DFT results

Task: estimate the revPBE result for ordered Mg$_{0.75}$Cd$_{0.25}$O [Pm-3m] (under 4.5 GPa pressure).
Answer: computed min. direct gap 3.426 eV

Q: What does HSE06 give for fluorite titanium(IV) oxide?
A: The computed min. direct gap is 3.367 eV.
Experimentally, TiO2 (anatase, I41/amd) has a smallest direct gap of 3.5 eV.

Q: What does HSE06 give for BaSrHfZrO$_6$ [Pmmm]?
A: The computed min. direct gap is 4.977 eV.

Task: estimate the PW91 result for NaLiNb$_2$O$_6$ [R3] ((0001) plane strained biaxially by +1%).
Answer: computed min. direct gap 3.124 eV

Task: estimate the PBEsol result for BaTiO$_3$ (barium metatitanate) [Amm2] ((001) plane strained biaxially by +2%).
Answer: computed min. direct gap 2.464 eV
In experiments on unstrained BaTiO3 (tetragonal, P4mm), the smallest direct gap is 3.05 eV (single crystal, 298 K, from k^2 extrapolation, optical absorption edge).

Task: estimate the HSE06@PBE result for Ba$_2$BiTaO$_6$ [Pmm2].
Answer: computed min. direct gap 3.362 eV
Experimentally, Ba2BiTaO6 (R-3) has a band gap of 3.2 eV (film, 40 nm, optical absorption).

Task: estimate the HSE06@PBE result for cubic caesium lead bromide [Pm-3m] ([110], [001] shear strain component = +4.5%).
Answer: computed min. direct gap 1.915 eV

Task: estimate the GW (G0W0@PBE) result for ordered Mg$_{0.5}$Zn$_{0.5}$O [P3m1] (under 8 GPa pressure).
Answer: computed min. direct gap 3.683 eV
In the lab, Mg0.5Zn0.5O (alloy, P63mc) shows a band gap of 4.5 eV (film).

Task: estimate the GLLB-SC result for ZnF$_2$ (zinc(II) fluoride) [P3$_1$21].
Answer: computed min. direct gap 7.430 eV
In the lab, ZnF2 (P42/mnm) shows a band gap of 7.0 eV.

Q: What does HSE06 give for In$_4$GaAlN$_6$ [P3m1]?
A: The computed min. direct gap is 1.307 eV.

Q: What does HSE06@PBE give for β-platinic oxide ((001) plane strained biaxially by -2.4%)?
A: The computed min. direct gap is 1.948 eV.

Task: estimate the HSE06 result for KScSiO4 [P63].
Answer: computed min. direct gap 5.940 eV

Q: What does AM05 give for monoclinic ZrO2 [P21/c]?
A: The computed min. direct gap is 3.670 eV.
Experimentally, it has a smallest direct gap of 5.3 eV (monoclinic, electron energy loss spectroscopy).

Q: What does HSEsol give for BaSrZr$_2$O$_6$ [Pmm2] ((001) plane strained biaxially by -1.5%)?
A: The computed min. direct gap is 5.196 eV.

Q: What does HSE06@PBE give for InGaO3 [Cm]?
A: The computed min. direct gap is 3.116 eV.
When InGaO3 (β-Ga2O3 type, C2/m) is measured, the band gap is 3.3 eV (approximate).

Task: estimate the HSE06 result for ordered Sc$_{0.5}$In$_{0.5}$N [R-3m] ((10-10) plane strained biaxially by +3%).
Answer: computed min. direct gap 3.195 eV

Q: What does rev-vdW-DF2 give for orthorhombic GeS [Pnma]?
A: The computed min. direct gap is 1.171 eV.
As measured, GeS (Pnma) has a smallest direct gap of 1.6 eV (single crystal, room-temperature absorption).

Task: estimate the PBE+D3(BJ) result for ordered GaAs$_{0.5}$P$_{0.5}$ [P2$_1$/m].
Answer: computed min. direct gap 0.448 eV
Experimentally, GaAs0.5P0.5 (alloy, F-43m) has a smallest direct gap of 2.04 eV (polycrystal, 1e+17 carriers per cm³, 300 K, electroreflectance).

Q: What does PBE give for HfGe2SiO8 [Cmmm]?
A: The computed min. direct gap is 2.352 eV.

Q: What does WC give for ordered Ge$_{0.875}$Si$_{0.125}$ [P3m1] (remark: doubtful: the gap is so narrow that the bands may be crossed or inverted)?
A: The computed min. direct gap is 0.044 eV.

Q: What does PBE give for wurtzite carborundum (under 15 GPa pressure)?
A: The computed min. direct gap is 4.058 eV.
In the lab, SiC (3C, F-43m) at ambient pressure shows a smallest direct gap of 5.8 eV (X5v-X1c critical point transition, assigned with band calculation, reflectivity).

Q: What does RPBE give for ScCuS2 [P3m1] (-2.4% uniaxial strain along [0001])?
A: The computed min. direct gap is 1.544 eV.
When unstrained ScCuS2 (P3m1) is measured, the smallest direct gap is 2.3 eV (optical absorption).

Q: What does GW (G0W0@PBEsol) give for SrPbZr$_2$O$_6$ [Pmm2] ((010) plane strained biaxially by +1.6%)?
A: The computed min. direct gap is 4.530 eV.

Q: What does PBE give for a two-dimensional (2D) nanosheet of HfSe$_2$ (hafnium(IV) selenide) (under an in-plane biaxial strain of +4%)?
A: The computed min. direct gap is 1.601 eV.

Task: estimate the HSE06 result for 4H-stannic sulfide ((0001) plane strained biaxially by +1.6%).
Answer: computed min. direct gap 2.239 eV
In the lab, unstrained SnS2 (CdI2 type, P-3m1) shows a smallest direct gap of 2.88 eV (single crystal, forbidden direct transitions, optical absorption).

Q: What does r2SCAN+rVV10 give for CaWO4 [I41/a] (at 6 GPa)?
A: The computed min. direct gap is 4.546 eV.

Q: What does PBE0@PBE give for MgCdZnO3 [Imm2] (+3% uniaxial strain along [100])?
A: The computed min. direct gap is 2.973 eV.

Q: What does PBEsol+D3 give for Mg$_2$GaAl$_3$O$_8$ [Cm] (+0.75% [010] uniaxial strain)?
A: The computed min. direct gap is 3.340 eV.

Task: estimate the HSE06 result for C$_3$Si [P-4m2].
Answer: computed min. direct gap 3.222 eV

Q: What does HSE06@PBE give for MgZn$_2$O$_3$ [R3] (under 5 GPa pressure)?
A: The computed min. direct gap is 3.424 eV.
As measured, MgZn2O3 (alloy, P63mc) has a band gap of 3.99 eV (film, optical transmission).

Task: estimate the PBE0 result for B6N5P [P-6m2] (at 8 GPa).
Answer: computed min. direct gap 0.800 eV

Q: What does GW (G0W0@PBE) give for cubic boron monoarsenide?
A: The computed min. direct gap is 4.107 eV.
When it is measured, the smallest direct gap is 4.12 eV (zinc blende, 300 K, spectroscopic ellipsometry).